First-principles data

hexagonal Ca₃Au₅ (#189) by PBEsol => logarithmic average phonon frequency ω_log 7.9 meV, twice the first moment of the Eliashberg function α²F(ω) 30 meV²
tetragonal AgAlSiTe₄ (#82) by at 0 K, r2SCAN => largest component of the clamped Pockels tensor 5.93 pm/V, n³r^S in the optimum orientation 128.5 pm/V, maximum clamped n³r/ε (ε along the applied field) 13.34 pm/V
monoclinic TlAsF₄ (#11) by r2SCAN => volumetric mass density 5.48 g/cc, E_compound − E_competing phases 19 meV atom⁻¹, cohesive energy (E_coh) 3.56 eV atom⁻¹
cubic Zn₃PF₃ (#221) by a learned potential => ΔE (lowest other structure found in a search minus this crystal, both relaxed by MLIP only) -159 meV atom⁻¹
tetragonal RaRu₂B₂ (#139) by r2SCAN => volumetric mass density 7.96 g/cc, E_compound − E_competing phases -2 meV atom⁻¹, cohesive energy (E_coh) 5.57 eV atom⁻¹, DOS(EF) 0.46 per eV per atom
orthorhombic NbW₂B₄ (#71) by PBE => ΔEf -0.52 eV atom⁻¹
orthorhombic NaCa₃SnSb (#31) by r2SCAN => ΔEf -0.85 eV atom⁻¹
orthorhombic Hf₂N₂IBr (#25) by HSE06+D3 => average volume per atom 21.7 Å³/atom
orthorhombic W₂B (#63) by PBEsol => logarithmic average phonon frequency ω_log 21.8 meV, intrinsic London penetration depth 41 nm, intrinsic coherence length ξ0 285 nm, relative width of the superconducting gap distribution on the Fermi surface 44 %, twice the first moment of the Eliashberg function α²F(ω) 502 meV²
NiAs-type MnSe (#194) by HSE06+D3 => calculated minimum direct band gap 2.58 eV, volumetric mass density 5.83 g/cc; vs measured: MnSe (F-43m): band gap 3.4 eV (film); MnSe (Fm-3m): density 5.45 g/cm³
Li2ZnSiO4 (Pmn21) by r2SCAN => ΔEf -2.50 eV atom⁻¹
tetragonal Y₂VO₄(PO₄) (#119) by r2SCAN => ΔEf -3.29 eV atom⁻¹
cubic Na₃NbSe₄ (#217) by r2SCAN+rVV10 => average volume per atom 25.2 Å³/atom
Li2MgPt (F-43m) by r2SCAN => integrated solar absorptance A_sol of an optically flat surface 28 %, plasmonic FOM (−Re ε/Im ε) at 633 nm 0.90, reflectivity at 633 nm 70 %, T_vis (daylight, 10 nm thick film) 36 %, absolute reflectance anisotropy between polarizations at 633 nm 0 points, ratio of the second-largest to the largest principal plasma energy 1
tetragonal Re₂BeAl (#99) by r2SCAN => magnetic moment per atom 0.00 Bohr magnetons per atom
trigonal CsNbMoN₄ (#159), temperature: 300 by Boltzmann equation in PET-OMAD, on a structure that the potential relaxed and DFT didn't => wave-like tunneling fraction of κL at 300 K from the Boltzmann transport equation with a machine learning potential 20 %, relative weight of the four-phonon channel in the scattering of phonons that carry heat, from MLIP-based Boltzmann transport at 300 K 21 %, phonon MFP at 50% of cumulative κL at 300 K from the Boltzmann transport equation with an MLIP 2.8 nm
tetragonal BaB₂Se₄ (#87) by r2SCAN+rVV10 => magnetic moment per atom 0.00 Bohr magnetons per atom
orthorhombic Bi₂SiO₅ (#63) by HSE06 => calculated band gap Eg 4.03 eV
Hg(SCN)Cl (Pnma) by r2SCAN+rVV10 => calculated band gap Eg 2.71 eV
monoclinic Sn₂SiS₄ (#13) by r2SCAN+rVV10 => ΔEf -0.56 eV atom⁻¹
orthorhombic MnCo₂B₄ (#71) by r2SCAN => volumetric mass density 6.69 g/cc, E_compound − E_competing phases 33 meV atom⁻¹, cohesive energy (E_coh) 5.63 eV atom⁻¹, DOS(EF) 0.30 per eV per atom
tetragonal Mg₄ScO₄N (#87) by an independent-particle absorption spectrum (r2SCAN, shifted to HSE06's gap) => birefringence Δn at 589 nm 0.157, real refractive index (589 nm) 1.93, calculated energy of the absorption threshold above the fundamental gap 0.06 eV
PbSb2O6-type CaSb₂O₆ by r2SCAN+rVV10 => electron effective mass for density of states calculations 0.41 m_e, minimum directional electron effective mass 0.37 m_e, heaviest principal electron mass 0.54 m_e, CB to CB+1 separation ΔE at the CBM k-point 3.05 eV, hole DOS mass 7.42 m_e, hole effective mass in the lightest direction 2.32 m_e
tetragonal MgAl₂SiAs₄ (#82) by r2SCAN+rVV10 => magnetic moment per atom 0.00 Bohr magnetons per atom
rhombohedral MgInBr₃ (#148) by optB86b-vdW => average volume per atom 31.8 Å³/atom; vs measured: MgInBr3 (Pnma): volume 28.69 Å³/atom (diffraction)
monoclinic CsAgCdTe₂ (#14) by r2SCAN+rVV10 => ΔEf -0.70 eV atom⁻¹
Na2BiCuCl6 (R3) by r2SCAN => lowest principal piezoelectric d coefficient (E ∥ polar axis) -2.3 pC/N, highest piezoelectric coupling k² for thickness-shear vibration 2.4 %, max. clamped-film piezoelectric constant e31,f 0.12 C/m², largest ratio of the squared effective piezoelectric coefficient e31,f to the absolute permittivity 0.2 GPa
hexagonal Tc₂OsC (#187) by PBEsol => logarithmic average phonon frequency ω_log 30.0 meV, intrinsic London penetration depth 36 nm, intrinsic coherence length ξ0 1907 nm, twice the first moment of the Eliashberg function α²F(ω) 616 meV²
monoclinic Na₂CdSnO₄ (#10) by DD-RSH-CAM with spin-orbit coupling => calculated DD-RSH-CAM direct–fundamental gap difference Eg,dir − Eg 0.03 eV
tetragonal BaGaAl₃ (#107) by PBEsol => magnetic moment per atom 0.00 Bohr magnetons per atom
tetragonal NaTlCl₄ (#125) by r2SCAN => electronic part of the relative permittivity (εel) 2.93, min. optical phonon freq. -38 1/cm, max. Gamma-point phonon frequency (incl. LO/TO splitting) 307 1/cm
cubic CaPtSi (#198) by r2SCAN => volumetric mass density 6.85 g/cc, E_compound − E_competing phases -34 meV atom⁻¹, cohesive energy (E_coh) 5.22 eV atom⁻¹, DOS(EF) 0.18 per eV per atom